With MACE-MPA-0 (machine-learned potential), we obtain for the point defect Co_Ru (13-fold site) in molybdenum ruthenium silicide MoRu3Si2 [P4/mmm, #123] (substituted fraction x = 1/12) a substitution energy of 0.35 eV.

With PBEsol0, we obtain for the barium yttrium oxide Ba3Y4O9 [R3, #146] a theoretical max. energy gap near EF of 5.544 eV and a theoretical electronic gap between occupied and empty levels of 5.544 eV. Experiment gives it a band gap of 5.59 eV (powder, diffuse reflectance).

Calculations on the (10-10) surface of TiNbFe4 [P-3m1] (8.1 Å film) with DFT (PBEsol) yield an average DOS within approximately ±0.2 eV of the Fermi level of 1.425 states/eV per atom, a degree of spin polarisation around EF of -12.72 % and a highest spin magnetic moment among all atomic sites of 2.085 μB.

Calculations on the (110) face of Mg-Y-Ru compound Mg3Y4Ru2 [P2/m, #10] (13.6 Å thin film) with hybrid DFT (HSE06) yield a theoretical band gap Eg of 0.00 eV.

With r2SCAN+rVV10, we obtain for the (110) face of Hf-Ta-Fe compound Hf3TaFe4 [P4/mmm, #123] (10.9 Å thin film) (remark: doubtful: it includes the strain energy of another functional's geometry) a surface energy γ of 2.57 J/m².

Calculations on the copper titanium germanide CuTiGe [P6_3mc, #186] with DFT (PBEsol) yield an elastic constant C33 of 194.7 GPa, an elastic constant C44 of 86.94 GPa, a νH of 0.262, a polycrystalline longitudinal elastic wave velocity vl of 5.933 km/s, a speed of sound (shear waves, polycrystal) of 3.369 km/s and a θD from the mean sound velocity of 462.1 K.

Calculations on the point defect V_Nb^{0} (14-fold site) in Nb-Ru-Zn compound Nb4Ru5Zn [P4/mmm, #123] (calculated in a cell of 40 atoms) with DFT (r2SCAN) yield an average outward relaxation of the first-neighbor shell around the defect of -0.023 Å and a maximum displacement of a host atom from its unrelaxed position of 0.129 Å.

With DFT (r2SCAN), we obtain for a neutral Y vacancy (site 1 of 2) in SrY2Te4 [P2/m] (28-atom cell) (remark: doubtful) a total magnetic moment per cell of 0.999 μB and a highest spin magnetic moment among all atomic sites of 0.116 μB.

Calculations on the (100) face of ordered Mg0.4Cd0.2Zn0.4Se [Imm2, #44] (4.1 Å thin film) with N12 (remark: doubtful: it includes the strain energy of another functional's geometry) yield a surface energy γ of 0.25 J/m².

With HSE03, we obtain for a (110) thin film of radium telluride (ca. 13 Å thick, outermost radium exchanged for strontium) a theoretical band gap Eg of 1.81 eV.

Calculations on ordered Ge0.375Sn0.625 [I-42m, #121] with rSCAN (remark: doubtful: it includes the strain energy of another functional's geometry) yield a heat of formation of 0.03 eV per atom.

With hybrid DFT (HSE06), we obtain for the (110) face of cadmium manganese oxide Cd2Mn3O8 [C2/m, #12] (15.1 Å thin film) (remark: not the ground state) a surface energy γ of 1.10 J/m².